At the GGA-PBE level, orthorhombic K2MgTiSe4 [Fddd] shows a total magnetic moment per atom of 0.00 μB per atom. At the r²SCAN level, cubic SFMO (Sr2FeMoO6) [Fm-3m] shows a total magnetic moment per atom of 0.40 μB per atom. In experiments on Sr2FeMoO6 (tetragonal double perovskite, I4/m), the saturation moment per atom is 0.326 μB (5 K, 11.69% Fe/Mo antisite defects). At the r2SCAN+U level, monoclinic Ni(ClO2)Cl2 [Pc] shows a highest magnetic moment on any atom of 1.68 Bohr magnetons, a magnetization of 0.00 T and an energy change from FM to the most stable non-FM ordering of -26 meV per magnetic atom. According to GGA-PBE, Be7B11 [C222] has a mean atomic volume of 6.8 Å^3/atom. At the r²SCAN level, hexagonal ScHfFe4 [P6_3mc] shows a total magnetic moment per atom of 1.19 μB per atom. At the r²SCAN level, tetragonal CsCaCuC4 [I-4m2] shows a crystallographic density D_x of 2.74 g/cm^3, an E_compound − E_competing phases of 406 meV/atom and an energy of cohesion of 5.03 eV/atom. According to GGA-PBE, RbZr2N3 [I4/mmm] has a computed smallest direct gap of 1.05 eV. According to GGA-PBE, Li2AuGa [F-43m] has a formation energy from the elements of -0.52 eV/atom. According to HSE, chalcopyrite-type zinc tin antimonide has a computed smallest direct gap of 0.58 eV. In experiments on it, the band gap is 0.4 eV (chalcopyrite). According to r2SCAN+rVV10, tetragonal Tl2HfCl2F4 [I4/mmm] has a mean atomic volume of 20.7 Å^3/atom. At the GGA-PBE level, barium gadolinium niobate double perovskite [I4/m] shows a computed smallest direct gap of 2.97 eV. According to HSE, orthorhombic RbKO [Pnma] has a computed smallest direct gap of 3.58 eV. According to r2SCAN+rVV10, PtTaTe5 [Cmcm] has a formation energy from the elements of -0.39 eV/atom. At the r2SCAN+U+rVV10 fit to orders level, orthorhombic vanadium(III) fluoride (VF3) [Imma] shows a magnon bandwidth from energy mapping of 56 meV, a paramagnetic Curie temperature θ_p by total-energy mapping of magnetic orders of 56 K and a magnon velocity from energy mapping of 5.8 km/s. According to r²SCAN, Mn2FeSb2 [Pnma] has a total magnetic moment per atom of 0.00 μB per atom. At the r2SCAN+rVV10 level, FeAlO2(OH)2 [Fdd2] shows a crystallographic density D_x of 4.09 g/cm^3, an E_compound − E_competing phases of 51 meV/atom and an energy of cohesion of 5.06 eV/atom. According to r²SCAN, Na2MgHg3Tl3 [P63/mcm] (no spin) has a formation energy from the elements of -0.13 eV/atom. According to r²SCAN, monoclinic potassium azide (KN3) [C2/m] has a mean atomic volume of 16.7 Å^3/atom. As measured, KN3 (I4/mcm) has a volume of 16.62 Å³/atom (diffraction). According to HSE, orthorhombic K2PtO2 [Immm] has a computed band gap of 2.74 eV. At the r2SCAN+D3 level, 4H diamond (carbon) shows a mean atomic volume of 5.6 Å^3/atom. When C (Fd-3m) is measured, the volume is 5.67 Å³/atom (303 K, diffraction). At the r2SCAN+rVV10 level, trigonal TlI2 [P-3m1] shows a formation energy from the elements of -0.38 eV/atom. According to r²SCAN, cubic NbPtIn [F-43m] has a crystallographic density D_x of 11.02 g/cm^3, an E_compound − E_competing phases of 11 meV/atom and an energy of cohesion of 5.38 eV/atom. According to GGA-PBE, NaCrTe2 [P-3m1] has a total magnetic moment per atom of 0.75 μB per atom. Experiment gives NaCrTe2 (P-3m1) a saturation moment per atom of 0.65 μB (single crystal, in a saturating field, 2 K, SQUID magnetometry). According to r2SCAN+rVV10, monoclinic Tl2Cu3Pd2PtO8 [C2/c] has a crystallographic density D_x of 8.97 g/cm^3 and an E_compound − E_competing phases of 37 meV/atom. At the GGA-PBE level, rhombohedral cesium tin chloride (CsSnCl3) [R-3] shows a mean atomic volume of 43.4 Å^3/atom. When CsSnCl3 (Pm-3m) is measured, the volume is 33.35 Å³/atom (diffraction). At the r²SCAN level, monoclinic Tb2Ir2CuZn [C2/m] (remark: 4f levels left out) shows a computed band gap of 0.00 eV. According to GW (G₀W₀@r2SCAN), Cs2AgAlC6 [Imm2] has a computed band gap of 5.41 eV. According to r2SCAN+U, rhombohedral NaLi2MoF6 [R3] (remark: the magnetic order is undecided) has a total magnetic moment per atom of 0.30 μB per atom. According to r2SCAN+U, monoclinic CoVO(AsO4) [C2/c] has a total magnetic moment per atom of 0.62 μB per atom. According to r2SCAN+U, tetragonal CdZn2V6O12 [I-4] has a crystallographic density D_x of 5.31 g/cm^3 and an E_compound − E_competing phases of 8 meV/atom. At the r²SCAN level, cubic ScPd6Bi [Fm-3m] shows a crystallographic density D_x of 11.30 g/cm^3, an E_compound − E_competing phases of 28 meV/atom, an energy of cohesion of 4.39 eV/atom and a D(E_F) of 0.30 per eV per atom. According to an optimally tuned hybrid (PBE-based, with a spin-orbit correction), tetragonal LiBaSeF [P4/nmm] has a computed direct–fundamental bandgap difference (optimally tuned hybrid functional) of 0.00 eV.